Computed values

HSE06 gives strontium metaniobate (No. 38) a calculated least direct gap of 3.96 eV. Experimentally, SrNb2O6 (P21/c) has a band gap of 4.18 eV (powder, UV-vis diffuse reflectance absorption edge).
HSE06+D3 gives Li2CdSiTe4 (C2/m) a calculated band gap of 0.67 eV.
r²SCAN gives AgTi3Se6 (No. 162) (remark: the magnetic order is undecided) a largest atomic moment of 0.24 μB, a magnetisation of 0.00 T and a lead of parallel spins over the best other order of -1 meV per magnetic atom.
r2SCAN+rVV10 predicts that Y4Si3 (No. 220) has an energy of formation of -0.84 eV per atom.
r²SCAN gives the NaBC (0001) surface (No. 194) (remark: may be polar) a surface energy of 1.77 J/m².
HSE06 gives LaZnAsO (No. 166) a calculated least direct gap of 1.71 eV and a calculated band gap with spin-orbit coupling of 1.60 eV. Experiment gives LaZnAsO (P4/nmm) an optical gap of 1.5 eV (direct allowed; weak absorption tail below 3 eV, assigned with bulk data and calculations, optical absorption). Experiment gives LaZnAsO (tetragonal ZrCuSiAs-type, P4/nmm) a band gap of 1.5 eV (quoted from earlier work).
an optimally tuned hybrid (PBE-based) gives tetragonal thallium indium diselenide a tuned share of exact exchange at short range of 26.6 % and a spread of the Wannier function that it's tuned on of 3.30 Å².
r²SCAN predicts that the (310) surface of Ti2TcAl (Cmcm) has a surface energy of 2.49 J/m².